Crystal & Symmetry & Case & measured & Functional & Remark & Result \\
\hline
Rb4Co2F11 & #107 & - & - & r2SCAN+U & the magnetic order is undecided & total magnetic moment per atom 0.06 μB/atom \\
LuPt2Al2 & P4/nmm & - & - & r²SCAN & - & total magnetic moment per atom 0.00 μB/atom \\
K5CoO2Se & P4/mmm & - & - & r2SCAN+rVV10 & - & calculated density 2.53 g/cm^3; energy relative to competing phases -25 meV/atom; atomization energy per atom 3.27 eV atom⁻¹ \\
CeTl & #63 & - & - & r²SCAN & - & maximum local magnetic moment 1.10 Bohr magnetons; spontaneous magnetization 0.23 T; magnitude of the spin polarization at the Fermi level 54 %; ferromagnetic stabilization energy relative to the lowest competing magnetic order 15 meV per magnetic atom \\
cubic spinel CdCr2O4 & - & - & - & r²SCAN & - & maximum local magnetic moment 2.45 Bohr magnetons; spontaneous magnetization 0.00 T; ferromagnetic stabilization energy relative to the lowest competing magnetic order -2 meV per magnetic atom \\
CaNiH3 & #221 & - & volume = 8.96 Å³/atom (diffraction) & r²SCAN & - & V/N 8.6 Å³/atom \\
Nb2OsB2 & #128 & - & - & PBE & - & total magnetic moment per atom 0.00 μB/atom \\
KNiCoF6 & #10 & double counting: following, kelvin: 600 & - & PBEsol+DMFT at 600 K, paramagnetic & - & Eg (DMFT, paramagnetic) 5.2 eV; largest long-lived local moment along one axis in paramagnetic DMFT 3.8 Bohr magnetons; largest DMFT instantaneous on-site magnetic moment (z component) 3.86 Bohr magnetons \\
Pd2IrSb & Fm-3m & - & - & r²SCAN & - & calculated density 13.52 g/cm^3; energy relative to competing phases 437 meV/atom; atomization energy per atom 4.38 eV atom⁻¹; total DOS at the Fermi energy 0.76 per eV per atom \\
Hg2WO4 & #15 & - & - & r2SCAN+rVV10 & - & G 20 GPa; Young's modulus 56 GPa \\
KMn2PS & #107 & - & - & r²SCAN & - & maximum local magnetic moment 3.82 Bohr magnetons; spontaneous magnetization 0.00 T; ferromagnetic stabilization energy relative to the lowest competing magnetic order -541.5 meV per magnetic atom \\
LaPd2Ga & Cmcm & - & - & PBE & - & calculated density 8.66 g/cm^3; energy relative to competing phases 44 meV/atom; atomization energy per atom 4.39 eV atom⁻¹; total DOS at the Fermi energy 0.51 per eV per atom \\
Cs3PaO4 & Amm2 & - & - & r²SCAN & - & calculated density 5.95 g/cm^3; atomization energy per atom 5.00 eV atom⁻¹ \\
LiVO3 & #12 & - & LiVO3 (monoclinic, C2/c): density = 3.0005 g/cm³ & r2SCAN+U & - & calculated density 2.32 g/cm^3; energy relative to competing phases 22 meV/atom \\
O3-NaTiO2 & - & - & - & r2SCAN+rVV10 & the magnetic order is undecided & total magnetic moment per atom 0.00 μB/atom \\
RbSb & #19 & - & volume = 42.17 Å³/atom (diffraction) & r²SCAN & - & V/N 43.4 Å³/atom \\